orthorhombic BeSiN2 [Pna21] / r²SCAN / mean atomic volume 8.3 Å³ per atom; vs observed: volume = 8.36 Å³/atom (diffraction)
tetragonal cerium dicarbide / MS2 / cell parameter a 3.792 angstrom / cell length c 6.379 angstrom; vs observed: a = 3.878, c = 6.473 Å (tetragonal)
Heusler Pd2TiSn / r2SCAN+D4 / formation energy -0.63 eV per atom
rhombohedral potassium magnesium carbonate (K2Mg(CO3)2) [No. 166] / RPBE, Reuss's bound, as under hydrostatic pressure / bulk modulus K 26 GPa; vs observed: bulk modulus = 57 GPa (single crystal, synchrotron single-crystal XRD in a diamond-anvil cell)
orthorhombic lanthanum scandate / r2SCANh / mean atomic volume 13.3 Å³ per atom; vs observed: volume = 13.31 Å³/atom (diffraction)
orthorhombic rubidium tetrachlorocuprate (Rb2CuCl4) [No. 64] / HSE06+D3 / computed lowest direct bandgap 3.19 eV
Heusler Ni2MnSn [No. 225] / r2SCAN0 / spin moment at the Ni site 0.42 μ_B / spin moment at the Mn site 4.23 μ_B
cubic molybdenum antimonide (Mo3Sb7) [No. 229] / BEEF-vdW / formation energy 0.06 eV per atom